Computed values

LaScP [I4/mmm, tetragonal] by vdW-DF-cx (remark: without LO-TO splitting) → highest Γ-point phonon frequency 272 1/cm
NbSiC2 [P63mc, hexagonal] by PBEsol (remark: without LO-TO splitting) → highest Γ-point phonon frequency 707 1/cm
Nb2VRh [P4/mmm], +3% biaxial strain in the (001) plane by r2SCAN (remark: without LO-TO splitting) → highest Γ-point phonon frequency 269 1/cm
Hf2ZrGa3Al6 [Fmmm] by PBEsol (remark: without LO-TO splitting) → highest Γ-point phonon frequency 339 1/cm
SeS2 [P1] by r2SCAN+D3(BJ) (remark: without LO-TO splitting) → highest Γ-point phonon frequency 464 1/cm
CuCd2GaSe4 [I-4], -1.2% biaxial strain in the (110) plane by PBEsol (remark: without LO-TO splitting) → highest Γ-point phonon frequency 245 1/cm
wurtzite InN [P63mc], +1.5% shear strain between [1-100] and [0001] by r2SCAN (remark: without LO-TO splitting) → highest Γ-point phonon frequency 573 1/cm [expt.: InN (F-43m): highest zone-centre phonon 457 cm⁻¹ (film, Raman scattering)]
Rb2MgSiS4 [I-42m, tetragonal] by PBEsol (remark: without LO-TO splitting) → highest Γ-point phonon frequency 502 1/cm
Cu2GaBS4 [I-42m] by r2SCAN (remark: without LO-TO splitting) → highest Γ-point phonon frequency 636 1/cm
CsKIn2O2 [Cm] by PBEsol (remark: without LO-TO splitting) → highest Γ-point phonon frequency 378 1/cm
SrS2 [Immm, orthorhombic], on the lattice of BaS2 by MACE-MPA-0 (machine-learned potential) (remark: without LO-TO splitting) → highest Γ-point phonon frequency 427 1/cm [expt.: SrS2 (C2/c): highest zone-centre phonon 474 cm⁻¹ (nanostructure, Raman)]
Cd3Hg2SeTe4 [R3m, rhombohedral] by Stillinger-Weber (force field) (remark: without LO-TO splitting) → highest Γ-point phonon frequency 233 1/cm
MgO [P63/m, hexagonal] by r2SCAN (remark: without LO-TO splitting) → highest Γ-point phonon frequency 693 1/cm [expt.: MgO (rocksalt, Fm-3m): highest zone-centre phonon 396 cm⁻¹ (single crystal, 300 K, infrared spectroscopic ellipsometry)]
Mg2Pd3Sn [P-3m1] by PBEsol (remark: without LO-TO splitting) → highest Γ-point phonon frequency 270 1/cm
Sn7S2Se2Te3 [R-3m, rhombohedral] by PET-OMat-S (machine-learned potential) (remark: without LO-TO splitting) → highest Γ-point phonon frequency 200 1/cm
CdHg4Se5 [I-4m2, tetragonal] by PBEsol (remark: without LO-TO splitting) → highest Γ-point phonon frequency 178 1/cm
Li3Tl [Fm-3m], at 1.5 GPa by PBEsol (remark: without LO-TO splitting) → highest Γ-point phonon frequency 369 1/cm
GeSi2 [Fddd] by PBEsol (remark: without LO-TO splitting) → highest Γ-point phonon frequency 256 1/cm
L12 NbRu3, +2% uniaxial strain along [001], other dimensions held by PBEsol (remark: without LO-TO splitting) → highest Γ-point phonon frequency 200 1/cm
Nb2RuNiSn2 [I-42d] by r2SCAN (remark: without LO-TO splitting) → highest Γ-point phonon frequency 248 1/cm
NbWSiC3 [P3m1], +1.6% biaxial strain in the (10-10) plane by PBEsol (remark: without LO-TO splitting) → highest Γ-point phonon frequency 706 1/cm
Zn6TiO8 [Fm-3m, cubic] by PBEsol (remark: without LO-TO splitting) → highest Γ-point phonon frequency 611 1/cm
Ca2Co2BSi [Immm] by PBEsol (remark: without LO-TO splitting) → highest Γ-point phonon frequency 821 1/cm
LaRhNiZn [R3m, rhombohedral] by PET-OMat-S (machine-learned potential) (remark: without LO-TO splitting) → highest Γ-point phonon frequency 231 1/cm